DFT results

Calculations on ZnBeSe2 in I-42d with r²SCAN+rVV10 yield a ΔHf of -0.88 eV/atom.
Calculations on chalcopyrite AgAlS2 in I-42d with r²SCAN yield an ε_elec from r2SCAN of 5.29.
Calculations on Mg2InPN4 in Pmn21 with a calculation of effective masses (r²SCAN on HSE06's structure, without spin-orbit coupling) yield a vertical energy spacing from the valence band edge to the next band below of 0.61 eV.
With r²SCAN+rVV10, we obtain for InAsSe3 in R3m a volume per atom of 24.2 Å³ per atom.
Calculations on Rh3InSnSe2 in R-3m with HSE yield a calculated direct gap Eg^dir of 0.54 eV.
Calculations on interstitial Ag in CaMgTi2O6 in R3 with r²SCAN, against HSE06's band edges yield a donor ionization energy of 1.11 eV and a distance of the deepest charge transition level from the closer band edge of 1.91 eV.
Calculations on FeCo5Al4 in P4/mmm with r²SCAN yield a maximum magnetic moment on an individual atom of 3.04 μ_B, a μ0M of 0.58 T, an absolute DOS spin polarization at EF of 51 % and an energetic preference for ferromagnetism over the lowest-lying alternative ordering of 7 meV per magnetic atom.
Calculations on Cu2Hg3S4 in C2/c with HSE yield a calculated direct gap Eg^dir of 0.78 eV and a calculated band gap with SOC of 0.80 eV.
With r²SCAN+U, we obtain for Cu15Mg8GeO32 in P1 (remark: the magnetic order is undecided) a maximum magnetic moment on an individual atom of 0.67 μ_B, a μ0M of 0.02 T and an energetic preference for ferromagnetism over the lowest-lying alternative ordering of -1 meV per magnetic atom.
Experiment gives CuSiO3 (R-3) a band gap of 3.52 eV (dehydrated dioptase, powder, 300 K, UV-VIS reflectance). With r²SCAN+U, we obtain for black dioptase (copper(II) metasilicate) in R-3 a calculated direct gap Eg^dir of 2.61 eV.
With HSE06, as a correction to r²SCAN+rVV10, we obtain for the (100) surface plane of gahnite (zinc aluminate) an ionization potential from the HSE06 hybrid functional of 7.32 eV and a HSE06 electron affinity of 1.27 eV.
With HSE, we obtain for SrLa2WO7 in P21/c a calculated electronic band gap of 4.28 eV.
With r²SCAN, we obtain for the (11-1) surface of Mn2Al2Ge in C2/m a workfunction of 4.07 eV.
Calculations on Sc3RhO6 in Ia-3 with r²SCAN yield a magnetic moment of 0.00 μB/atom.
Calculations on Tb4P3 in R-3m with r²SCAN+D4 yield a volume per atom of 25.2 Å³ per atom.
Calculations on Cd_Er in Ba2ErBiO6 in C2/m with the study of a defect (r²SCAN, against HSE06's band edges) yield a ΔHf of the defect at EF = E_VBM + Eg/2 in its most favorable growth limit of 0.26 eV.
Calculations on CaIn2P2 in P63/mmc with r²SCAN+rVV10 yield a bulk modulus B0 of 62 GPa.
With HSE, we obtain for ZnHfF6 in R-3 a calculated electronic band gap of 8.73 eV.
Calculations on the (001) surface of Pd2S3 in Pmmn with r²SCAN+rVV10 yield a surface energy of 0.13 J/m^2.
With HSE, we obtain for Y11RuF36 in P1 a calculated direct gap Eg^dir of 4.07 eV.
With r²SCAN, we obtain for thallium tetracyanoborate (TlBC4N4) in I41/a a stabilisation energy of the self-trapped hole relative to the delocalised hole of 1.28 eV and an energy of the self-trapped hole level above the valence band maximum of 2.82 eV.
With r²SCAN, we obtain for Hf4Re3Al in Pmmm a ΔHf of -0.41 eV/atom.
Calculations on Ag4HgGe2S7 in Cc with r²SCAN yield a shear elastic modulus of 14 GPa and an E of 39 GPa.
Calculations on MnPd5Si in P4/mmm with r²SCAN yield a bulk modulus B0 of 167 GPa.
With r²SCAN, we obtain for Pr2Ru3Ge5 in Ibam (remark: 4f moments left out) a magnetic moment of 0.00 μB/atom.
With r²SCAN+U, we obtain for MoO(PO4) in P4/n (remark: the magnetic order is undecided) a magnetic moment of 0.14 μB/atom.
With r²SCAN+U, we obtain for the (010) surface of Gd4Mo4O11 in Pbam (remark: with the H2O split) an E_ads(H2O) on a metal or metalloid ion of -2.04 eV and an adsorption energy difference (H2O minus NH3) at a metal or metalloid cation site of -0.61 eV.
With r²SCAN, we obtain for Sr4Ti3Nb2O15 in R-3m a ΔHf of -3.30 eV/atom.
With r²SCAN+rVV10, we obtain for Pr4SbTe3 in I4/mmm a shear elastic modulus of 29 GPa and an E of 75 GPa.
Calculations on Sr32ScV7N32 in P1 with r²SCAN yield a calculated electronic band gap of 0.53 eV.
With r²SCAN+U+rVV10, we obtain for O'3-sodium nickelate in C2/m a shear elastic modulus of 83 GPa and an E of 206 GPa.
Calculations on BiAlTeO6 in P312 with G0W0 with spin-orbit coupling yield a calculated electronic band gap of 3.98 eV.